Computed values

When PtGe (Pnma) is measured, the volume is 16.14 Å³/atom (diffraction). platinum monogermanide [P63/mmc] was studied in TPSS, where its average volume per atom equals 17.2 Å^3/atom.